Experiment gives AgGaS2 (I-42d) a shear modulus of 19 GPa, a Young's modulus of 52 GPa, a C11 of 87.9 GPa (chalcopyrite, Brillouin scattering), a C12 of 56 GPa (average of published measurements), a C13 of 59.2 GPa (chalcopyrite, Brillouin scattering) and a C33 of 75.8 GPa (chalcopyrite, Brillouin scattering). We ran MACE-MPA-0 (machine-learned potential) on chalcopyrite AgGaS2 (space group I-42d) and found that its shear modulus (Hill average) is 18.83 GPa, its Young's modulus (Hill average) is 50.88 GPa, its elastic constant C11 is 72.75 GPa, its elastic constant C12 is 52.75 GPa, its elastic constant C13 is 49.29 GPa and its elastic constant C33 is 66.54 GPa. Experimentally, Ni (Fm-3m) has a shear modulus of 76 GPa (typical value), a Young's modulus of 207 GPa (fcc, average), a C11 of 247 GPa (fcc, 300 K), a C12 of 154.9 GPa (single crystal, 300 K), a C44 of 124.2 GPa (single crystal, 300 K) and a Poisson's ratio of 0.31 (fcc, 298 K). We ran SevenNet-0 (machine-learned potential) on fcc nickel and found that its shear modulus (Hill average) is 83.36 GPa, its Young's modulus (Hill average) is 222.6 GPa, its elastic constant C11 is 292.4 GPa, its elastic constant C12 is 191.7 GPa, its elastic constant C44 is 116.9 GPa and its Poisson's ratio (Hill average) is 0.335. We ran DFT-r2SCAN on β-copper(I) tetraiodomercurate(II) and found that its shear modulus (Hill average) is 9.00 GPa, its Young's modulus (Hill average) is 23.54 GPa, its elastic constant C11 is 30.07 GPa, its elastic constant C12 is 19.86 GPa and its elastic constant C13 is 15.53 GPa. When Zr3VC4 (space group Pm-3m) is calculated with PET-OMat-S (machine-learned potential), the shear modulus (Hill average) is 161.7 GPa, the Young's modulus (Hill average) is 391.5 GPa, the elastic constant C11 is 468.4 GPa, the elastic constant C12 is 104.2 GPa, the elastic constant C44 is 149.3 GPa and the Poisson's ratio (Hill average) is 0.211.